Simulation summary

With GFN1-xTB (tight binding), we obtain for HfGeSi4N8 in Pm a bulk modulus K of 155 GPa. With PBE, we obtain for the (010) surface of Ge2STe in Cm (16.1 Å film) an ionization potential (IP) of 4.89 eV. Calculations on a (0 0 1)-oriented LaMnSi₂ surface in Cmcm, orthorhombic (film 6.0 angstroms in thickness) with PBEsol yield a DOS near EF (about ±0.2 eV) of 0.586 states/eV per atom, a near-EF spin polarization of -19.70 % and a largest local magnetic moment (spin contribution) of 2.639 μB. In experiments on TiTe2 (1T-CdI2 type, P-3m1), the work function is 5.5 eV ((001) face, very-low-energy electron diffraction). Calculations on a sheet of 1T-TiTe2 in P-3m1 (5 layers) with PBE+D3(BJ) yield a WF of 4.82 eV. With r2SCAN, we obtain for a neutral Ta vacancy in KTaO3 in Pm-3m (35-atom cell) a M_tot per cell of 5 μB and a largest local magnetic moment (spin contribution) of 0.573 μB. Calculations on cubic SiP₂ with PBEsol yield a DOS near EF (about ±0.4 eV) of 0.142 states/eV per atom. Calculations on a (1 0 0)-oriented Pt₂GeSi surface in Pmn2₁, orthorhombic (film 3.7 angstroms in thickness) with PBEsol (remark: doubtful: it includes the strain energy of another functional's geometry) yield a surface energy σ of 1.19 J/m^2. With PBE, we obtain for a nitrogen atom occupying an oxygen lattice site (NO) (site 1 of 4) in LuYTa₂O₈ in C2, monoclinic (x_N = 12.5%) a calculated widest DOS gap near the Fermi level EF of 2.681 eV and a calculated HOMO-LUMO gap of 0.638 eV. Calculations on a sheet of Hf3S5Se in Cm (1 layer) with vdW-DF-cx (remark: doubtful: it includes the strain energy of another functional's geometry) yield an enthalpy of formation of -1.64 eV per atom. With HSE06@PBE, we obtain for a sheet of WSeTe in P-3m1 (1 layer) (remark: doubtful) an ionization potential (IP) of 5.45 eV. When Mo0.25W0.75S2 (alloy, P63/mmc) is measured, the optical gap is 1.9 eV (1 layer, reflectance contrast at room temperature). With HSE06@PBE, we obtain for a neutral S vacancy (site 3 of 4) in W3MoS8 in P-6m2 (48-atom cell) a calculated widest DOS gap near the Fermi level EF of 0.917 eV and a calculated HOMO-LUMO gap of 0.917 eV. Calculations on NaSbO₂ in C2/c, monoclinic with PBEsol yield a bulk modulus K of 41 GPa. In the lab, NbAs (tetragonal, I41md) shows a density of 7.93 g/cm³. Calculations on NbAs in Cc, monoclinic with PBE yield a theoretical density of 7.866 g cm⁻³, a nearest-neighbor distance averaged over all atoms of 2.631 angstrom and a mean As–neighbor distance (6 nearest neighbors) of 2.635 angstrom. With HSE06, we obtain for ScLaBiFeO₆ in R3, rhombohedral (remark: not the ground state) a calculated E_gap of 3.39 eV. With RPBE, we obtain for C15 HfNi2 in Fd-3m a DOS near EF (about ±0.4 eV) of 0.766 states/eV per atom. With r2SCAN, we obtain for SnGe4SeTe4 in R3m a cell volume per atom of 28.1 Å^3/atom. Calculations on a germanium atom occupying a phosphorus lattice site (GeP) in ErP in Fm3̄m, cubic (x_Ge = 12.5%) with r2SCAN (remark: doubtful: the cells may be in different spin or electronic states, so their differences needn't come from the stated change) yield a DOS near EF (about ±0.4 eV) of 0.860 states/eV per atom, a near-EF spin polarization of -62.93 %, a M_tot per cell of 23.54 μB and a largest local magnetic moment (spin contribution) of 2.948 μB. Calculations on Bi₂SSeTe in R3m, rhombohedral with PBE+D3(BJ) (remark: doubtful: the gap is so narrow that the bands may be inverted) yield a hole effective mass mh* harmonically averaged over directions of 0.185 m_0. Calculations on an isolated sheet of 3R graphite (C) (2-layer slab) with rVV10 yield a nearest-neighbor distance averaged over all atoms of 1.426 angstrom, a z_max − z_min of the atomic positions of 3.408 angstrom and an average interlayer spacing of 3.407 angstrom. With PBEsol, we obtain for IrPtAg2 in Pmm2 (remark: doubtful) a DOS near EF (about ±0.4 eV) of 0.822 states/eV per atom. Calculations on a tin atom occupying a germanium lattice site (SnGe) in WGeSi in I4mm, tetragonal (substituted fraction x = 1/9) with PBE yield a DOS near EF (about ±0.4 eV) of 0.216 states/eV per atom. Calculations on Na₅Ag₃Se₄ in P4̄3m, cubic with PET-MAD-S 1.6 (machine-learned potential) yield a shear modulus (VRH average) of 16.61 GPa, a modulus of elasticity (Hill average) of 43.10 GPa, a highest zone-center phonon frequency of the computed cell of 224.9 cm⁻¹, a mixing energy relative to Na₂Se and Ag₂Se in the Fm3̄m structure of -11.85 meV/atom, a ν_VRH of 0.298 and a longitudinal sound speed in the polycrystalline material of 3.619 km/s. As measured, ZnO (P63mc) has an ionisation energy of 7.82 eV (photothreshold). With PBE, we obtain for a (1 0 0)-oriented BCT-ZnO surface (film 8.3 angstroms in thickness) an ionization potential (IP) of 5.58 eV. Calculations on KLaTi2O6 in P4/mmm with HSE06 yield a calculated widest DOS gap near the Fermi level EF of 3.336 eV and a calculated HOMO-LUMO gap of 3.336 eV. With LAK, we obtain for ZrGeSi₄N₈ in C2/m, monoclinic a calculated widest DOS gap near the Fermi level EF of 2.348 eV and a calculated HOMO-LUMO gap of 2.348 eV. Calculations on Zn₄S₃O in P4̄3m, cubic with LDA yield a calculated E_gap of 0.96 eV. Calculations on InGaSe2 in Cm with PBE+D3(BJ) (remark: doubtful) yield a lattice parameter c of 14.19 angstrom. With PBEsol, we obtain for Fe7Co in Im-3m a unit cell dimension a of 5.593 angstrom. In experiments on Mg3Cd (P63/mmc), the formation enthalpy is -0.0586 eV/atom (298 K). With LDA, we obtain for Mg₃Cd in Pm3̄m, cubic an enthalpy of formation of -0.08 eV per atom. With TPSS, we obtain for a vanadium atom occupying a titanium lattice site (site 1 of 3) in TiSiC₂ in P3m1, trigonal (substituted fraction x = 1/9) a M_tot per cell of 1 μB and a largest local magnetic moment (spin contribution) of 0.122 μB. Calculations on a gallium atom occupying a tin lattice site (GaSn) in Cu₂FeSnS₄ in Fmm2, orthorhombic (substituted fraction x = 1/4) with PBE (remark: doubtful: it includes the strain energy of another functional's geometry) yield a ΔE_sub of -0.93 eV. With WC, we obtain for MoAsP in Cm, monoclinic (remark: doubtful: it includes the strain energy of another functional's geometry) a mixing energy relative to MoP₂ and MoAs₂ in the C2/m structure of 23.64 meV/atom.